DFT results

formula & space group & system & theory & remark & highest phonon wavenumber at q = 0 (without LO–TO splitting) [cm⁻¹] & lab value \\
\hline
monoclinic Co2NiPbO4 & P2/m, no. 10 & - & PET-MAD-S 1.6 (machine-learned potential) & without LO-TO splitting & 671 & - \\
tetragonal ZrHfPb2O6 & P4/mmm, no. 123 & under 3 GPa pressure & DFT (PBEsol) & without LO-TO splitting & 787 & - \\
hexagonal InBaBO3F2 & P-62c, no. 190 & - & SevenNet-0 (machine-learned potential) & without LO-TO splitting & 1235 & - \\
trigonal Mo3TiC4 & P3m1, no. 156 & - & PET-OMat-S (machine-learned potential) & without LO-TO splitting & 672 & - \\
tetragonal MoWO6 & P4/nmm, no. 129 & - & PET-OMat-S (machine-learned potential) & without LO-TO splitting & 987 & - \\
rock-salt chromium nitride & - & - & DFT (PBE) & not the ground state; without LO-TO splitting & 220 & CrN (Fm-3m): highest zone-centre phonon = 403 cm⁻¹ (film, 300 K, far-infrared ellipsometry) \\
rhombohedral Al2Se2Te & R3m, no. 160 & - & DFT-LDA & without LO-TO splitting & 357 & - \\
tetragonal SnZnO2 & P4mm, no. 99 & under 4 GPa pressure & rev-vdW-DF2 & without LO-TO splitting & 527 & - \\
rutile-type nickel(II) fluoride & - & - & DFT (PBEsol) & without LO-TO splitting & 494 & - \\
rhombohedral TlScSe2 & R-3m, no. 166 & - & RPBE & without LO-TO splitting & 243 & - \\
trigonal MgPb2Se2Te & P-3m1, no. 164 & - & vdW-DF-C09 & without LO-TO splitting & 235 & - \\
beta-NaS & P63/mmc & +1% biaxial strain in the (0001) plane, other dimensions held & DFT (PBEsol) & without LO-TO splitting & 441 & unstrained NaS (P63/mmc): highest zone-centre phonon = 450 cm⁻¹ (powder, Raman) \\
hexagonal Hf2Ba2As3Br3 & P-6m2, no. 187 & - & PET-OMat-S (machine-learned potential) & without LO-TO splitting & 230 & - \\
tetragonal Al2Th3 & P4/mbm, no. 127 & biaxially strained by +3% in the (001) plane & DFT (r2SCAN) & without LO-TO splitting & 284 & - \\
cubic zirconium monogermanide & Fm-3m, no. 225 & - & LAK & without LO-TO splitting & 242 & - \\
Hg2SeTe & R3m & on the lattice of Cd2SeTe & SevenNet-l3i5 (machine-learned potential) & without LO-TO splitting & 155 & - \\
rhombohedral Ga2HgCa2O6 & R-3m, no. 166 & - & MACE-MPA-0 (machine-learned potential) & without LO-TO splitting & 729 & - \\
D022 niobium trialuminide & - & - & SevenNet-0 (machine-learned potential) & without LO-TO splitting & 312 & - \\
hexagonal AlScY2O6 & P-6m2, no. 187 & biaxially strained by +1% in the (0001) plane & DFT (PBEsol) & without LO-TO splitting & 836 & - \\
SrCu2O3 & Cmmm & at 1.5 GPa & DFT-LDA & without LO-TO splitting & 630 & - \\
cubic SiTi & Fm-3m, no. 225 & -1.5% biaxial (001) strain at constant perpendicular cell length & DFT-LDA & without LO-TO splitting & 447 & - \\
trigonal NdLaO3 & P3m1, no. 156 & - & MACE-MPA-0 (machine-learned potential) & without LO-TO splitting & 433 & - \\
rhombohedral HgCd6Te7 & R3m, no. 160 & - & Stillinger-Weber (force field) & without LO-TO splitting & 203 & - \\
rhombohedral bismuth & R-3m, no. 166 & - & DFT (r2SCAN) & without LO-TO splitting & 114 & highest zone-centre phonon = 90 cm⁻¹ (rhombohedral, single crystal, 300 K, Raman scattering) \\